With SCAN+rVV10, we obtain for MgGa2Se4 (space group P-42m) an average volume per atom of 25 Å3/atom.

With PBEsol, we obtain for Y2RhAuAl4 (space group Amm2) an average volume per atom of 19 Å3/atom.

When unstrained NbO (Pm-3m) is measured, the volume is 12.44 Å³/atom (diffraction). With HSE12s, we obtain for NbO (space group Pm-3m) (+1% uniaxial strain along [111]) an average volume per atom of 12 Å3/atom.

With MACE-MPA-0 (machine-learned potential), we obtain for cubic CsYbCl3 (uniaxial strain ε = +0.8% along [110]) an average volume per atom of 32 Å3/atom.

Experimentally, Ba2GeSe4 (P21/m) has a volume of 30.72 Å³/atom (diffraction). With PBEsol+D3(BJ), we obtain for Ba2GeSe4 (space group Ama2) an average volume per atom of 30 Å3/atom.

Calculations on CaIrZn (space group Imma) with PBEsol yield an average volume per atom of 17 Å3/atom.

With PBEsol, we obtain for SrPt2Ga3 (space group P6/mmm) an average volume per atom of 18 Å3/atom.

With LDA, we obtain for NaLi2As (space group R3m) an average volume per atom of 20 Å3/atom.

With LDA, we obtain for MoCu2 (space group P6/mmm) an average volume per atom of 12 Å3/atom.

Calculations on HfSi3O8 (space group C2/m) with optB88-vdW yield an average volume per atom of 9 Å3/atom.

Experimentally, TaGe2 (P6222) at ambient pressure has a volume of 15.79 Å³/atom (diffraction). Calculations on CrSi2-type TaGe2 (at a pressure of 10 GPa) with HSE06 yield an average volume per atom of 15 Å3/atom.

With r²SCAN, we obtain for BaIrGe3 (space group Fmm2) an average volume per atom of 21 Å3/atom.

Experiment gives CrB2 (P6/mmm) a volume of 7.82 Å³/atom (diffraction). Calculations on AlB2-type CrB2 with HSE06 yield an average volume per atom of 8 Å3/atom.

With HISS, we obtain for γ′-Ni3Al (biaxially strained by +1.2% in the (110) plane) an average volume per atom of 11 Å3/atom.

With optB88-vdW, we obtain for CsLiGeF6 (space group P312) an average volume per atom of 17 Å3/atom.

Calculations on KNaYScTe4 (space group P2/m) with r²SCAN yield an average volume per atom of 33 Å3/atom.

With TM, we obtain for Al2BiSbTe4 (space group P2/m) (remark: doubtful: it relaxed to a cell whose proportions differ from the given one's by over 8%) an average volume per atom of 27 Å3/atom.

With HSE06, we obtain for BaCdW2O8 (space group I-4m2) an average volume per atom of 17 Å3/atom.

Calculations on MgNa2SnTe4 (space group I-4) with r²SCAN (remark: doubtful: it relaxed to a cell whose proportions differ from the given one's by over 8%) yield an average volume per atom of 37 Å3/atom.

With PBEsol, we obtain for Ge2BiSbS5 (space group Cm) an average volume per atom of 23 Å3/atom.

With HSE06, we obtain for Al5N2P2As (space group R3m) an average volume per atom of 17 Å3/atom.

When unstrained NbSe2 (R3m) is measured, the volume is 21.62 Å³/atom (diffraction). Calculations on 3R-NbSe2 (uniaxial strain ε = -0.5% along [11-20]) with r2SCAN+D3(BJ) yield an average volume per atom of 22 Å3/atom.

With HSE12s, we obtain for Y3PdAg2 (space group P-3m1) an average volume per atom of 23 Å3/atom.

With PBEsol, we obtain for LiNbO3-type ZnGeO3 (space group R3c) (-2% uniaxial strain along [11-20]) an average volume per atom of 9 Å3/atom.

With MACE-MPA-0 (machine-learned potential), we obtain for CaPtSi2 (space group P63/mmc) an average volume per atom of 19 Å3/atom.

With HSE12s, we obtain for MnRu2Bi (space group Immm) an average volume per atom of 16 Å3/atom.

In experiments on unstrained InPS4 (I-4), the volume is 23.87 Å³/atom (diffraction). With TM, we obtain for InPS4 (space group I-4) (uniaxial strain ε = +1% along [001]) an average volume per atom of 24 Å3/atom.

Calculations on NaScS2 (space group P-3m1) with r²SCAN yield an average volume per atom of 20 Å3/atom.

With MACE-MPA-0 (machine-learned potential), we obtain for NbMo4Pt2Cu (space group P-4m2) an average volume per atom of 16 Å3/atom.

With PBEsol, we obtain for NaZnP (space group P63/mmc) an average volume per atom of 20 Å3/atom.

Calculations on CdZn2SeTe2 (space group P2) with HSE06 yield an average volume per atom of 26 Å3/atom.

Experiment gives CdS (P63mc) a volume of 25.12 Å³/atom (diffraction). With r²SCAN, we obtain for wurtzite CdS (space group P63mc) an average volume per atom of 25 Å3/atom.